DFT results

We ran HSE06 hybrid DFT on substitutional lithium on the copper site in GdAgCu4 [F-43m] (1 out of 16) and found that its electronic density of states near the Fermi level (within about 0.4 eV) is 0.375 states/eV per atom, its spin polarization near the Fermi level is -14.64 %, its total spin moment m_s of the cell is 29.77 μB and its largest atomic spin magnetic moment is 7.160 μB.
When neutral fluorine in an interstitial position in Sn2GeS2Se4 [P3m1] (36 atoms per supercell, pure elements as reference) is calculated with HSE06+D3(BJ) (remark: doubtful: it includes the strain energy of another functional's geometry), the energy of formation is -2.56 eV.
When cubic hafnium(IV) nitride [I-43d] is calculated with PBE0, the computed widest gap in the density of states around E_F is 2.616 eV and the computed electronic gap between occupied and empty levels is 2.616 eV. As measured, it has a band gap of 2.05 eV (soft X-ray absorption and emission spectroscopy).
When F substituting for O (site 2 of 3) in CsTaP2O8 [C2/m] (1 in 24) is calculated with SevenNet-l3i5 (machine-learned potential), the energy of substitution is 0.22 eV.
We ran HSE06 hybrid DFT on a (100)-oriented surface of Cs2VOF5 [I4mm] (d_slab = 9.3 Å) and found that its computed bandgap is 4.57 eV.
When substitutional tin on the antimony site (site 1 of 2) in Pd12InSb3 [P4/mmm] (1 out of 6) is calculated with rev-vdW-DF2, the electronic density of states near the Fermi level (within about 0.4 eV) is 0.410 states/eV per atom.
When LaYTe2O2 [Aea2] is calculated with HSE06 hybrid DFT, the computed bandgap is 0.00 eV.
We ran DFT (PBEsol) on a (010)-oriented surface of MnTiVS4 [Cm] (d_slab = 6.5 Å) (remark: doubtful) and found that its average nearest-neighbor distance ⟨d_NN⟩ is 2.254 Å, its slab thickness between the outermost nuclei is 6.536 Å and its smallest interatomic separation is 2.195 Å.
When a neutral Cs vacancy in Cs2IrClBr5 [I4mm] (36-atom cell, from the pure elements) is calculated with HSE06 hybrid DFT (remark: doubtful: it includes the strain energy of another functional's geometry), the energy of formation is 5.26 eV.
When a free-standing 2D crystal of TaSn3S2Se6 [P2/m] (2 layers thick) is calculated with HSE12s, the computed bandgap is 0.00 eV.
We ran HSE06 hybrid DFT on the (010) surface of YInSe3 [P21/m] (4.1 Å film) and found that its E_vac − E_CBM is 3.81 eV.
We ran PET-OMat-S (machine-learned potential) on Ru2CoCuAl4 [P4mm] and found that its softest optical mode frequency at q = 0 (negative if unstable) is 101.8 cm^-1.
When a (010)-oriented surface of Ti2VN3 [P2_1/m] (d_slab = 8.8 Å) is calculated with r2SCAN meta-GGA, the computed bandgap is 0.00 eV.
When neutral antisite indium on the tungsten sublattice in WInO4 [Cmmm] (24 atoms per supercell, pure elements as reference) is calculated with optB88-vdW (remark: doubtful: it includes the strain energy of another functional's geometry), the energy of formation is 1.59 eV.
When a (100)-oriented surface of VAu [P2_1/m] (d_slab = 8.2 Å) is calculated with DFT (PBEsol), the electronic density of states near the Fermi level (within about 0.2 eV) is 0.764 states/eV per atom.
When a neutral missing iodine atom in ZrVI6 [P-31m] (24-atom supercell) is calculated with r²SCAN+D3(BJ) (remark: not the ground state), the total spin moment m_s of the cell is 8 μB and the largest atomic spin magnetic moment is 2.637 μB.
When the (11-20) surface of RuCo2Ni [R3m] (3.8 Å film) is calculated with PBEsol+DMFT, the maximum dynamically screened moment of a d shell in the paramagnetic state is 1.356 μB, the largest instantaneous d-shell magnetic moment is 1.797 μB and the quasiparticle mass enhancement factor m*/m_b is 2.825.
We ran r2SCAN meta-GGA on EuSeS [Cm] (remark: doubtful: it includes the strain energy of another functional's geometry) and found that its energy of mixing ΔE_mix (reference states: EuSe2 and EuS2, both in space group Immm) is 15.51 meV atom⁻¹.
We ran r2SCAN meta-GGA on substitutional zirconium on the platinum site in Pt2Al3 [P-3m1] (1 out of 18) and found that its electronic density of states near the Fermi level (within about 0.4 eV) is 0.240 states/eV per atom.
We ran vdW-DF-C09 on a (110)-oriented surface of Fe2CoPd3 [P4/mmm] (d_slab = 3.7 Å) (remark: doubtful: it includes the strain energy of another functional's geometry) and found that its surface energy σ is 2.44 J m⁻².
When substitutional cadmium on the silver site (site 1 of 2) in Ag6InSb [P-6m2] (1 out of 18) is calculated with SOGGA (remark: doubtful), the energy of substitution is 0.10 eV.
We ran r2SCAN meta-GGA on MgHf5Ni6 [Immm] and found that its atomic volume is 15.6 Å³ per atom.
When ordered SrMg0.5Zn0.5 [P4/mmm] is calculated with MACE-MPA-0 (machine-learned potential), the elastic stiffness constant C44 is 22.22 GPa and the ν_H is 0.221.
When Si substituting for C (site 2 of 2) in TiMoC2 [R3m] (7.14% Si) is calculated with HSE06 hybrid DFT, the electronic density of states near the Fermi level (within about 0.4 eV) is 0.074 states/eV per atom.